Calculated properties

In experiments on NaCl (Fm-3m) at ambient pressure, the volume is 22.43 Å³/atom (diffraction). Calculations on rock-salt sodium chloride (at 4 GPa) with SCAN yield a volume of 19.5 Å³ per atom.
Calculations on K6NbSbSe8 [R3] with DFT-PBEsol yield a volume of 31.4 Å³ per atom.
Calculations on EuAu2Sn [Fm-3m] (+2.4% (110) biaxial strain) with MACE-MPA-0 (machine-learned potential) yield a volume of 23.8 Å³ per atom.
With PBE+U, we obtain for Co4Ga2O7 [P63/mmc] a volume of 11.6 Å³ per atom.
With DFT-PBEsol, we obtain for Cd3HgZnSe5 [Cc] a volume of 27.0 Å³ per atom.
Calculations on In3GaN3As [P3m1] (-1% (11-20) biaxial strain) with SevenNet-0 (machine-learned potential) (remark: doubtful: it relaxed to a cell whose proportions differ from the given one's by over 8%) yield a volume of 17.3 Å³ per atom.
With DFT-PBEsol, we obtain for Nb6InPb [Pm-3] (+1.5% (001) biaxial strain) a volume of 18.6 Å³ per atom.
Calculations on Fe2Ni [Fmmm] with DFT-PBE yield a volume of 11.4 Å³ per atom.
Calculations on TiNbCN [R3m] with DFT-PBE yield a volume of 10.5 Å³ per atom.
Calculations on In2Ga2PAs2Sb [Pmm2] (ε_[001] = +0.8%, uniaxial) with revPBE+D3(BJ) yield a volume of 26.1 Å³ per atom.
Calculations on CdCu3O4 [Pm] (at 5 GPa) with PET-OMat-S (machine-learned potential) yield a volume of 11.9 Å³ per atom.
With SevenNet-l3i5 (machine-learned potential), we obtain for Hf3NbFe8 [P3m1] (ε_[0001] = -0.8%, uniaxial) a volume of 13.9 Å³ per atom.
With DFT-PBEsol, we obtain for CaLa2S4 [I-42d] (+2% biaxial strain in the (001) plane) a volume of 23.0 Å³ per atom.
With DFT-PBEsol, we obtain for RuCuAg [I4mm] (+1% (110) biaxial strain) a volume of 13.9 Å³ per atom.
With PET-MAD-S 1.6 (machine-learned potential), we obtain for Nb2W3 [Fmmm] (-3% (001) biaxial strain) a volume of 16.1 Å³ per atom.
Calculations on AgAsBr4 [C2/m] with MACE-MPA-0+D3(BJ) (machine-learned potential) yield a volume of 28.1 Å³ per atom.
Measurements on MoN (P63mc) find a volume of 10.01 Å³/atom (diffraction). With SCAN, we obtain for molybdenum mononitride (MoN) [P-62m] a volume of 10.8 Å³ per atom.
Calculations on RuCo2NiSi8 [C2/m] (+2% biaxial strain in the (100) plane) with DFT-r2SCAN yield a volume of 13.5 Å³ per atom.
In experiments on unstrained TaC (Fm-3m), the volume is 11.04 Å³/atom (diffraction). Calculations on rock-salt tantalum carbide [Fm-3m] (-2% (001) biaxial strain) with DFT-PBE yield a volume of 10.8 Å³ per atom.
Calculations on Pt3PdGeSi3 [Pm] with PET-MAD-S 1.6 (machine-learned potential) yield a volume of 15.4 Å³ per atom.
With DFT-PBEsol, we obtain for MgSiAs2O8 [Amm2] a volume of 11.3 Å³ per atom.
With r2SCAN+rVV10, we obtain for SnMoSe3Te [P3m1] a volume of 25.1 Å³ per atom.
Calculations on Cr3Ge [Pm-3m] with MACE-MPA-0 (machine-learned potential) yield a volume of 12.3 Å³ per atom.
With MACE-MPA-0 (machine-learned potential), we obtain for ordered W0.5Mo0.5Al5 [P312] a volume of 15.1 Å³ per atom.